Computed values

compound, symmetry, case, theory, remark, result, experiment
Mg, "R-3m, rhombohedral", -, DFT (LDA), -, density of states within about 0.2 eV of the Fermi energy 0.387 states/eV per atom; Hill-averaged shear modulus G_H 22.70 GPa; VRH-averaged elastic modulus E 57.79 GPa; elastic stiffness c11 75.06 GPa; elastic stiffness c12 31.42 GPa; elastic stiffness c13 22.87 GPa, "Mg (P63/mmc): shear modulus 17.4 GPa (300 K); Mg (hexagonal, P63/mmc): Young's modulus 45 GPa"
Sr2LaTaO6, "P4/mmm, tetragonal", -, DFT-r2SCAN, -, V/N 16 Å³ per atom, -
TaO2F, "P4/mmm, tetragonal", "-3.6% uniaxial strain along [001], other dimensions held", DFT-PBE, -, softest optical mode frequency at q = 0 (negative if unstable) -130.3 cm^-1, -
Ga5As3Sb2, R3m, "+1% biaxial strain in the (0001) plane, other dimensions held", SevenNet-0 (machine-learned potential), -, energy difference ΔE with respect to the unstrained lattice 1.661 meV per atom; average in-plane stress (tensile positive) 1.001 GPa, -
Sc3GaO6, "R-3, rhombohedral", -, DFT (LDA), -, E_f -3.5 eV/atom, -
Fe3C, Pnma, -, DFT-PBEsol, -, lattice parameter a 4.951 Å; b 6.668 Å; cell length c 4.379 Å; density ρ 8.251 g/cc; average nearest-neighbor distance ⟨d_NN⟩ 1.948 Å; d_min(Fe–first shell) 1.939 Å, "a = 5.09 Å (oP16, on the paper's own axes), density 7.694 g/cm³ (cementite)"
moissanite-6H (SiC), -, -, Tersoff (force field), -, V/N 10 Å³ per atom, "volume 10.36 Å³/atom (6-layer polytype, diffraction)"
N-phase NaNbO3, -, -, HSE06@PBE, -, theoretical E_g^dir 4.568 eV, "NaNbO3 (Pbcm): smallest direct gap 4.45 eV (295 K, spectroscopic ellipsometry)"
InGaAs2, "Pm, monoclinic", -, PET-OMAD-S (machine-learned potential), -, V/N 25 Å³ per atom, -
zinc-blende InN, -, "+2% uniaxial strain along [111], other dimensions held", PET-OMat-S (machine-learned potential), without LO-TO splitting, highest optical phonon frequency at Γ 423 cm^-1, "InN (F-43m): highest zone-centre phonon 457 cm⁻¹ (film, Raman scattering)"
TiSi2C2Sn, P3m1, -, TPSS, -, magnetic moment per atom 0.1 μB/atom, -
La2CoNiS6, "R-3, rhombohedral", -, MACE-MPA-0 (machine-learned potential), -, Hill-averaged shear modulus G_H 21.19 GPa; VRH-averaged elastic modulus E 59.26 GPa; elastic stiffness c11 131.7 GPa; elastic stiffness c12 98.38 GPa; elastic stiffness c13 72.35 GPa; elastic stiffness c33 128.9 GPa, -